{"compound": "PtCaGe", "space_group": "No. 189", "method": "PET-OMat-S (machine-learned potential)", "volume [A^3/atom]": 20.0, "observed": "PtCaGe (Pnma): volume = 19.59 Å³/atom (diffraction)"}
{"compound": "W₅Ta₄", "space_group": "No. 139", "method": "PET-OMAD-S (machine-learned potential)", "volume [A^3/atom]": 16.5}